GGA-PBEsol predicts that Al at the coincidence interface of Cu(111) with N-terminated TiN(111) (one solute atom per 0.66 nm², matched at 4:3 surface cells, rotated by 30°, TiN strained by -2.4% and -2.4%) (remark: not checked against measurements; an idealized interface, with no sites tried inside the TiN) has a minimum segregation energy over all sites, relative to a substitutional site in bulk Cu (negative if bound) of -0.63 eV.
binary-encounter-Bethe (BEB) theory on Hartree-Fock orbitals with an ωB97M-V threshold predicts that gaseous IrCl2Br2 (name: dibromodichloroiridium) (remark: not checked against measurements; its ionization threshold is unsure; Hartree-Fock's electronic state may differ from DFT's; a ground state's spin is unsure) has a k<sub>ion</sub> (Maxwellian electrons, k<sub>BT</sub> = 2 eV) of 3.2e-16 m³/s, a k<sub>ion</sub> (Maxwellian electrons, k<sub>BT</sub> = 3 eV) of 3.1e-15 m³/s, a k<sub>ion</sub> (Maxwellian electrons, k<sub>BT</sub> = 5 eV) of 2.2e-14 m³/s and a k<sub>ion</sub> (Maxwellian electrons, k<sub>BT</sub> = 10 eV) of 1.2e-13 m³/s.
rev-vdW-DF2 gives a 3-layer stack of H-MoTe2 in AbA BcB CaC stacking (stacking listed bottom to top, anions in uppercase, under an out-of-plane electric field D/ε0, positive pointing up, fixed atomic positions, step = top minus bottom vacuum potential, excluding the drop of the applied field itself) (remark: not checked against measurements) an electrostatic potential step Δφ at 2 V/nm of 3720.6 mV.
r²SCAN gives Ta<sub>2</sub>AlC MAX phase (P6<sub>3</sub>/mmc) a cell parameter a of 3.076 Å and a unit-cell edge length c of 13.930 Å. In experiments on it, a = 3.08 Å (powder, X-ray diffraction).